Computed values

Measurements on Gd2SrO4 (Pnma) find a volume of 15.12 Å³/atom (diffraction). We ran r2SCAN, at 300 K with vibrations on Gd₂SrO₄ (Pnma) and found that its volume at 300 K with vibrations by r2SCAN is 15.33 Å³ per atom.

When GdCsS₄ (P4/nbm) is calculated with r²SCAN, the shear modulus is 23 GPa and the Young's modulus is 59 GPa.